With PBEsol, we obtain for C14 ZrMn₂ (P6₃/mmc) (spin-restricted) a cell length a of 4.854 Å, a c of 8.071 Å, a mass per unit volume of 8.110 g/cm3 and an average nearest-neighbor distance of 2.552 Å. When ZrMn2 (P63/mmc) is measured, a = 5.039, c = 8.25 Å (powder, X-ray diffraction). With rev-vdW-DF2, we obtain for TeMo₃O₁₂ (Pm) (remark: doubtful) an average DOS within approximately ±0.4 eV of the Fermi level of 0.093 states/eV per atom. Calculations on NbV₃O₈ (Cmmm) with optB88-vdW+U yield an average DOS within approximately ±0.4 eV of the Fermi level of 0.137 states/eV per atom, a near-EF spin polarization of 98.09 % and a maximum local spin moment of 1.401 Bohr magnetons. Calculations on ordered ZnS₀.₂Se₀.₈ (I-4m2) with PBEsol yield a cell length a of 3.951 Å, a c of 27.87 Å, a mass per unit volume of 5.153 g/cm3 and an average nearest-neighbor distance of 2.409 Å.